Simulation summary

crystal & symmetry & system & experiment & theory & remark & volume [Å³/atom] \\
\hline
Cd5Se2Te3 & R3m & - & - & Stillinger-Weber (force field) & - & 31 \\
GeSn2S2Se4 & P3m1 & - & - & rev-vdW-DF2 & - & 24 \\
monoclinic O6 Si2 Ti1 & No. 5 & +0.8% (001) biaxial strain & - & rigid-ion Morse (force field) & - & 15 \\
Zn7GeO8 & Cm & - & - & LDA & - & 10 \\
Cd3S2Se & P-3m1 & +1% biaxial strain in the (10-10) plane & - & PBEsol & - & 21 \\
rhombohedral Ir1 Li2 O6 Os1 & No. 148 & -3% (0001) biaxial strain & - & SevenNet-0 (machine-learned potential) & - & 10 \\
orthorhombic Ge1 Si5 & No. 44 & at 8 GPa & - & GFN1-xTB (tight binding) & - & 21 \\
RbPb2PBr2 & P-6m2 & -2% biaxial strain in the (0001) plane & - & PBEsol & - & 31 \\
orthorhombic Cd1 Hg1 S1 Te1 & No. 25 & -1% (001) biaxial strain & - & PBE & - & 31 \\
monoclinic Cd3 Te4 Zn1 & No. 8 & -1.5% (001) biaxial strain & - & LDA & - & 32 \\
Fe2TaNbO8 & Imm2 & - & - & PBEsol & not the ground state & 11 \\
cubic perovskite barium titanate & - & -0.8% (001) biaxial strain & unstrained BaTiO3 (Pm-3m): volume = 13.61 Å³/atom (diffraction) & rigid-ion Morse (force field) & - & 13 \\